Simulation summary

r²SCAN predicts that Ga2PtSiSr [I4mm] (at a pressure of 5 GPa) has a lattice constant a of 4.224 angstrom, a lattice constant c of 10.53 angstrom, a ρ_calc of 7.960 g/cc, a mean nearest-neighbour distance of 2.579 angstrom, a minimum first-shell coordination distance d_min of Si of 2.362 angstrom and a maximum first-shell bond length around silicon of 2.619 angstrom.
HSE gives O6SrTa2 [C2/m] a lattice constant a of 10.02 angstrom, a b lattice parameter of 3.865 angstrom, a lattice constant c of 7.585 angstrom, a ρ_calc of 6.814 g/cc, a mean nearest-neighbour distance of 1.946 angstrom and a lattice parameter β (conventional cell) of 115.1 degrees.
r²SCAN gives stannite-type CdCu2GeTe4 (-1% uniaxial deformation along [001]) a lattice constant a of 6.207 angstrom, a lattice constant c of 11.88 angstrom, a ρ_calc of 5.971 g/cc, a mean nearest-neighbour distance of 2.612 angstrom, a minimum first-shell coordination distance d_min of Cd of 2.842 angstrom and a maximum first-shell bond length around cadmium of 2.842 angstrom. As measured, unstrained CdCu2GeTe4 (tetragonal, I-42m) has a = 6.14 Å (XRD) and a density of 6.05 g/cm³.
HSE06+D3 gives C18H4I4N4S4 [P-1] (at a pressure of 2 GPa) a lattice constant a of 6.478 angstrom, a b lattice parameter of 7.840 angstrom, a lattice constant c of 10.37 angstrom, a ρ_calc of 3.070 g/cc, a mean nearest-neighbour distance of 1.407 angstrom and a mean first-shell distance at the I site of 2.068 angstrom.
HSE06+D3 predicts that C2N4O4S3 [C2/c] has a lattice constant a of 14.39 angstrom, a b lattice parameter of 8.450 angstrom, a lattice constant c of 8.608 angstrom, a ρ_calc of 1.951 g/cc, a mean nearest-neighbour distance of 1.370 angstrom and a lattice parameter β (conventional cell) of 128.6 degrees. As measured, C2N4O4S3 (C2/c) has b = 8.436 Å (single crystal, 293 K, single-crystal X-ray diffraction, on the paper's own axes).
r²SCAN predicts that Cl5Hf2O [I4/mmm] (biaxially strained by +2% in the (001) plane) has a lattice constant a of 7.139 angstrom, a lattice constant c of 8.880 angstrom, a ρ_calc of 4.038 g/cc, a mean nearest-neighbour distance of 2.308 angstrom, a minimum first-shell coordination distance d_min of O of 1.930 angstrom and a maximum first-shell bond length around oxygen of 1.930 angstrom.
r²SCAN gives BaCuTe2 [P4/nmm] (biaxially strained by +0.5% in the (001) plane) a lattice constant a of 4.934 angstrom, a lattice constant c of 10.28 angstrom, a ρ_calc of 6.051 g/cc, a mean nearest-neighbour distance of 2.836 angstrom, a minimum first-shell coordination distance d_min of Cu of 2.551 angstrom and a maximum first-shell bond length around copper of 2.721 angstrom.
GGA-PBEsol gives HfTaNb2Ni4Si8 [I4mm] (no spin) a lattice constant a of 5.052 angstrom, a lattice constant c of 17.21 angstrom, a ρ_calc of 7.598 g/cc and a mean nearest-neighbour distance of 2.440 angstrom.
GGA-PBEsol predicts that NaMnO2 [P2/c] (+1.5% uniaxial strain along [001]) has a lattice constant a of 2.833 angstrom, a b lattice parameter of 6.278 angstrom, a lattice constant c of 5.622 angstrom, a ρ_calc of 4.255 g/cc, a mean nearest-neighbour distance of 2.011 angstrom and a minimum first-shell coordination distance d_min of Mn of 1.903 angstrom. When unstrained NaMnO2 (β, Pmmn) is measured, the density is 4.2 g/cm³.
r²SCAN predicts that C3Hf2N4Zr5 [R3m] (at a pressure of 12 GPa) has a lattice constant a of 3.222 angstrom, a lattice constant c of 55.24 angstrom, a ρ_calc of 9.078 g/cc, a mean nearest-neighbour distance of 2.261 angstrom, a minimum first-shell coordination distance d_min of Zr of 2.255 angstrom and a maximum first-shell bond length around zirconium of 2.328 angstrom.
r²SCAN predicts that ordered Ba0.8Ca0.2Te [R-3m] has a lattice constant a of 4.895 angstrom, a lattice constant c of 60.12 angstrom, a ρ_calc of 4.901 g/cc and a mean nearest-neighbour distance of 3.445 angstrom.
HSE06+D3 predicts that S6SnZr2 [P-3m1] (biaxially strained by -3.6% in the (0001) plane) has a lattice constant a of 3.525 angstrom, a lattice constant c of 18.36 angstrom, a ρ_calc of 4.147 g/cc, a mean nearest-neighbour distance of 2.527 angstrom, a minimum first-shell coordination distance d_min of S of 2.525 angstrom and a maximum first-shell bond length around sulfur of 2.528 angstrom.
HSE06+D3 gives CO2 [Pbcn] (at 2 GPa) a lattice constant a of 4.590 angstrom, a b lattice parameter of 6.062 angstrom, a lattice constant c of 5.634 angstrom, a ρ_calc of 1.865 g/cc, a mean nearest-neighbour distance of 1.161 angstrom and a minimum first-shell coordination distance d_min of O of 1.161 angstrom. Measurements on CO2 (cubic, Pa-3) at ambient pressure find a density of 1.56 g/cm³ (194 K).
r²SCAN predicts that Co3Si [P63/mmc] has a lattice constant a of 4.910 angstrom, a lattice constant c of 4.055 angstrom, a ρ_calc of 8.039 g/cc, a mean nearest-neighbour distance of 2.430 angstrom and a smallest separation between any cobalt atom and another atom of 2.422 angstrom. Experimentally, it has a = 4.98, c = 4.07 Å (powder).
HSE gives BaGa2B2O7 [Cmcm] (-3% biaxial strain in the (001) plane) a lattice constant a of 11.44 angstrom, a b lattice parameter of 8.440 angstrom, a lattice constant c of 5.976 angstrom, a ρ_calc of 4.725 g/cc, a mean nearest-neighbour distance of 1.621 angstrom and a minimum first-shell coordination distance d_min of Ba of 2.639 angstrom. In experiments on BaGa2B2O7 (Cmcm), a = 11.743, b = 8.708, c = 5.804 Å (diffraction, on the paper's own axes).
r²SCAN predicts that Cd5Mg2Te7 [R3m] has a lattice constant a of 4.621 angstrom, a lattice constant c of 79.05 angstrom, a ρ_calc of 5.124 g/cc, a mean nearest-neighbour distance of 2.821 angstrom, a minimum first-shell coordination distance d_min of Cd of 2.834 angstrom and a maximum first-shell bond length around cadmium of 2.845 angstrom.
r²SCAN+D3(BJ) gives TaPt2S3Se3 [Cm] (+1.2% biaxial strain in the (100) plane) a lattice constant a of 12.82 angstrom, a b lattice parameter of 3.595 angstrom, a lattice constant c of 8.481 angstrom, a ρ_calc of 8.006 g/cc, a mean nearest-neighbour distance of 2.425 angstrom and a minimum first-shell coordination distance d_min of Ta of 2.329 angstrom.
r²SCAN predicts that CaCuZn2Se4 [I-42m] (-1.2% uniaxial strain along [110]) has a lattice constant a of 5.743 angstrom, a lattice constant c of 12.07 angstrom, a ρ_calc of 4.591 g/cc, a mean nearest-neighbour distance of 2.477 angstrom, a minimum first-shell coordination distance d_min of Cu of 2.414 angstrom and a maximum first-shell bond length around copper of 2.421 angstrom.
r²SCAN gives Al5N3O3 [Pmm2] a lattice constant a of 3.057 angstrom, a b lattice parameter of 9.286 angstrom, a lattice constant c of 4.367 angstrom, a ρ_calc of 3.014 g/cc and a mean nearest-neighbour distance of 1.792 angstrom.
r²SCAN predicts that CrScW4 [Cm] (at a pressure of 1.5 GPa) has a lattice constant a of 10.07 angstrom, a b lattice parameter of 3.124 angstrom, a lattice constant c of 6.325 angstrom, a ρ_calc of 14.67 g/cc, a mean nearest-neighbour distance of 2.653 angstrom and a minimum first-shell coordination distance d_min of Sc of 2.760 angstrom.
GGA-PBEsol gives CoCsCuS2 [I-4m2] (+4.5% uniaxial deformation along [001]) a lattice constant a of 3.797 angstrom, a lattice constant c of 14.44 angstrom, a ρ_calc of 5.099 g/cc, a mean nearest-neighbour distance of 2.550 angstrom, a minimum first-shell coordination distance d_min of Co of 2.303 angstrom and a maximum first-shell bond length around cobalt of 2.303 angstrom.
r²SCAN predicts that ordered ZnGa0.5Al0.5 [C2/m] (biaxially strained by +1.2% in the (001) plane) has a lattice constant a of 9.206 angstrom, a b lattice parameter of 2.848 angstrom, a lattice constant c of 4.815 angstrom, a ρ_calc of 6.058 g/cc, a mean nearest-neighbour distance of 2.754 angstrom and a minimum first-shell coordination distance d_min of Al of 2.768 angstrom.
HSE06+D3 gives ordered Zr0.25Ti0.75S2 [R-3m] a lattice constant a of 6.926 angstrom, a lattice constant c of 18.15 angstrom, a ρ_calc of 3.245 g/cc and a mean nearest-neighbour distance of 2.428 angstrom.
r²SCAN+rVV10 predicts that HgSSn [Cmcm] has a lattice constant a of 3.745 angstrom, a b lattice parameter of 14.47 angstrom, a lattice constant c of 5.859 angstrom, a ρ_calc of 7.353 g/cc, a mean nearest-neighbour distance of 2.703 angstrom and a minimum first-shell coordination distance d_min of Hg of 2.929 angstrom.
GGA-PBEsol gives PrRbSe2 [R-3m] (at a pressure of 1.5 GPa) a lattice constant a of 4.251 angstrom, a lattice constant c of 23.29 angstrom, a ρ_calc of 5.254 g/cc, a mean nearest-neighbour distance of 3.030 angstrom, a minimum first-shell coordination distance d_min of Se of 2.918 angstrom and a maximum first-shell bond length around selenium of 2.918 angstrom. In the lab, PrRbSe2 (R-3m) at ambient pressure shows a = 4.352, c = 23.655 Å (153 K, diffraction).
HSE06+D3 predicts that F4Si [C2/c] (remark: doubtful: two programs disagree under rVV10) has a lattice constant a of 9.002 angstrom, a b lattice parameter of 4.430 angstrom and a lattice constant c of 8.502 angstrom.
r²SCAN gives Pt7Pd [Fm-3m] a lattice constant a of 7.875 angstrom, a ρ_calc of 20.02 g/cc, a mean nearest-neighbour distance of 2.784 angstrom, a minimum first-shell coordination distance d_min of Pt of 2.784 angstrom and a maximum first-shell bond length around platinum of 2.784 angstrom.
GGA-PBEsol predicts that B4FeNi7 [Cmm2] has a lattice constant a of 4.191 angstrom, a b lattice parameter of 6.993 angstrom, a lattice constant c of 6.970 angstrom, a ρ_calc of 8.290 g/cc, a mean nearest-neighbour distance of 2.107 angstrom and a minimum first-shell coordination distance d_min of Ni of 2.102 angstrom.
r²SCAN predicts that Au5W [P-62m] (biaxially strained by +1.2% in the (0001) plane) has a lattice constant a of 5.028 angstrom, a lattice constant c of 4.741 angstrom, a ρ_calc of 18.70 g/cc, a mean nearest-neighbour distance of 2.827 angstrom, a minimum first-shell coordination distance d_min of Au of 2.766 angstrom and a maximum first-shell bond length around gold of 2.974 angstrom.
GGA-PBEsol gives F6SrV [R-3m] (moments aligned ferromagnetically) a lattice constant a of 7.146 angstrom, a lattice constant c of 6.857 angstrom, a ρ_calc of 4.149 g/cc and a mean nearest-neighbour distance of 1.947 angstrom.
r²SCAN predicts that Ag3K2LiO8V2 [P-4] (biaxially strained by +2% in the (001) plane) has a lattice constant a of 5.755 angstrom, a lattice constant c of 7.100 angstrom, a ρ_calc of 4.510 g/cc, a mean nearest-neighbour distance of 1.999 angstrom, a minimum first-shell coordination distance d_min of Ag of 2.277 angstrom and a maximum first-shell bond length around silver of 2.359 angstrom.
r²SCAN+D3(BJ) predicts that C4N5S3 [P-1] has a lattice constant a of 4.155 angstrom, a b lattice parameter of 8.404 angstrom, a lattice constant c of 9.912 angstrom, a ρ_calc of 2.192 g/cc, a mean nearest-neighbour distance of 1.427 angstrom and a minimum first-shell coordination distance d_min of S of 1.620 angstrom. In experiments on it, a = 4.446, b = 8.407, c = 9.671 Å (single crystal, 293 K, single-crystal X-ray diffraction, on the paper's own axes).